DFT results

| Compound | Space group | System | Method | Remark | Result | experimental value |
|---|---|---|---|---|---|---|
| Cu3Sn | P-6m2 | on the lattice of Au3Sn | LDA | - | electronic DOS in a window of about ±0.2 eV centered on the Fermi energy 0.369 states/eV per atom; average electron speed at the Fermi level 9.566 10⁵ m/s | - |
| ScZnInO4 | R3m | -1% biaxial strain in the (0001) plane | GGA-PBE | - | total energy per atom referenced to zero strain 2.771 meV/atom; average in-plane stress (tensile positive) -3.206 GPa | - |
| YScInN3 | I4mm | - | GGA-PBEsol | doubtful | CBM effective mass 0.28 m0 | - |
| C15 ZrV2 | - | +0.5% biaxial strain in the (110) plane | SevenNet-l3i5 (machine-learned potential) | - | total energy per atom referenced to zero strain 0.025 meV/atom; average in-plane stress (tensile positive) 0.030 GPa | - |
| trigonal elemental selenium | P3_121, no. 152 | at 4 GPa | CHGNet 0.3.0 (machine-learned potential) | - | enthalpy relative to the P3221 phase 0.000 meV/atom | - |
| polar orthorhombic zirconium oxide | - | - | SevenNet-0 (machine-learned potential) | - | V/N 11.8 Å^3/atom | volume = 11.28 Å³/atom (diffraction) |
| A15 V3Au | Pm-3n, no. 223 | - | PET-OMat-S (machine-learned potential) | without LO-TO splitting | highest-frequency Γ mode without LO–TO splitting 271 cm-1 | - |
| monoclinic Mg3CdZn4Te8 | Pm, no. 6 | - | GGA-PBE | - | mh* (harmonic average over directions) 0.292 m0 | - |
| In7AlAs8 | Pmm2 | +4.5% biaxial strain in the (001) plane | RPBE+D3 | - | theoretical energy gap 0.00 eV | - |
| VFeBr6 | - | two-dimensional (2D) nanosheet, +1.6% biaxial strain in its plane | GGA-PBEsol | not the ground state | electron work function 5.79 eV | - |
| trigonal AlBN2 | P3m1, no. 156 | at 4 GPa | rev-vdW-DF2 | - | unit-cell parameter a 2.771 Å; unit cell dimension c 13.90 Å; ρ_calc 3.547 g cm⁻³; mean distance to the closest neighbouring atom 1.663 Å; shortest Al–X distance (X in the first shell) 1.798 Å; d_max from Al to its first coordination shell 1.874 Å | - |
| low quartz (silicon(IV) oxide) | - | - | GGA-PBEsol | - | theoretical energy gap 5.74 eV | band gap = 9.0 eV (quartz, approximate) |